Computed values

HSEsol predicts that Pb2FeNbO6 in Pmm2 (spins alternating (001) planes) has a calculated band-gap energy of 2.13 eV. Experiment gives PbFe0.5Nb0.5O3 (perovskite, Cm) a band gap of 2.55 eV (powder, UV-Vis spectroscopy).
LDA gives a sheet of WMoS4 (+2.25% biaxial strain in its plane) a mean nearest-neighbour distance of 2.399 Å, a height difference Δz between the highest and lowest atoms of 3.069 Å, a d_min(S–first shell) of 2.396 Å and a distance from sulfur to the furthest atom in its first coordination sphere of 2.405 Å.
PBE predicts that L12 Ni3Pt has a θD from elastic constants of 387.9 K.
GFN1-xTB (tight binding) predicts that niobium tungsten molybdenum sulfide (NbWMo2S8) in P-6m2 (1.5 GPa) has an electronic density of states near the Fermi level (within about 0.4 eV) of 0.251 states/eV per atom.